Calculated properties

HSE06@PBE gives the (11-20) surface plane of CuPt-ordered GaInP<sub>2</sub> (8.1 Å thick layer) an electron affinity of 3.66 eV.

r²SCAN+D3(BJ)-ATM gives the point defect Sb<sub>As</sub> (site 2 of 3) in rhombohedral As<sub>3</sub>Ga<sub>5</sub>P<sub>2</sub> in R3m (1 out of 12) a computed widest gap near the Fermi level of 1.091 eV and a computed gap between filled and empty levels of 1.091 eV. When undoped GaAs0.6P0.4 (alloy, F-43m) is measured, the band gap is 1.91 eV (300 K).

DFT (LDA) gives Co substituting for Si in SiGe in Pmma (under -1.2% of biaxial strain in the (100) plane ({110} on the underlying cubic axes), 1 in 16) (remark: doubtful) a net spin moment of the cell of 0.399 μB and a largest spin moment on one atom of 0.170 μB.

DFT-PBE gives the (10-10) surface plane of 1T-PtTe<sub>2</sub> (3.5 Å thick layer) an ionization energy of 4.84 eV.

MACE-MPA-0 (machine-learned potential) predicts that the (11-20) surface plane of CuPt-ordered As<sub>2</sub>GaIn (6.2 Å thick layer) has a surface energy of 0.48 J/m2.

DFT-PBEsol predicts that the point defect Co<sub>Ga</sub> in rhombohedral AlGaO<sub>3</sub> in R32 (x_Co = 25%) has a lattice constant a of 4.861 Å, a lattice constant c of 13.16 Å, a mean distance from the doped site to its 6 nearest neighbours of 1.929 Å and a change in volume per atom of -1.840 %.

DFT-PBE gives the (100) surface plane of orthorhombic Ge<sub>2</sub>TiV in Immm (3.6 Å thick layer) a work function of 3.68 eV.

DFT (LDA) predicts that the point defect Zn<sub>In</sub> in monoclinic IIn in C2/c (1 out of 14) (remark: doubtful: it includes the strain energy of another functional's geometry) has a substitution energy of 1.04 eV.

DFT (LDA) gives the (100) surface of HgZnF4 in Cmmm (14.0 Å film) a mean distance to the nearest neighbour of 2.043 Å, a distance between the film's outermost nuclei of 13.15 Å and a shortest distance between two atoms of 1.935 Å.

PET-MAD-S 1.6+D3(BJ) (machine-learned potential) gives the (11-20) surface plane of rhombohedral AlN<sub>2</sub>Y in R-3m (4.8 Å thick layer) a surface energy of 2.62 J/m2.

MS2 predicts that trigonal KNa<sub>3</sub>O<sub>6</sub>Te<sub>2</sub> in P-3 (remark: doubtful: it includes the strain energy of another functional's geometry) has an energy of formation of -1.57 eV/atom.

DFT-PBE gives monoclinic HfO<sub>6</sub>S<sub>2</sub>Ti<sub>3</sub> in C2/m a density of 5.118 g/cm³, a mean distance to the nearest neighbour of 2.042 Å, a lattice constant a of 7.710 Å, a lattice constant b of 6.564 Å, a lattice constant c of 6.183 Å and a β of the conventional cell of 90.22 °.

DFT-PBEsol predicts that the point defect Pb(Ga) in a sheet of GaAlCl₆ (1 in every 4 substituted) has a substitution energy of 1.71 eV.

MS2 predicts that monoclinic BRbSe<sub>3</sub> in P2<sub>1</sub>/c (remark: doubtful: it includes the strain energy of another functional's geometry) has an energy of formation of -0.64 eV/atom.

DFT (LDA) predicts that the (101) surface plane of tetragonal InSe<sub>2</sub>Tl in I4/mcm (7.6 Å thick layer) has an electron affinity of 3.94 eV.

DFT-r2SCAN gives the (11-20) surface plane of hexagonal AuGeY in P6<sub>3</sub>mc (8.9 Å thick layer) (remark: doubtful: it includes the strain energy of another functional's geometry) a surface energy of 1.40 J/m2.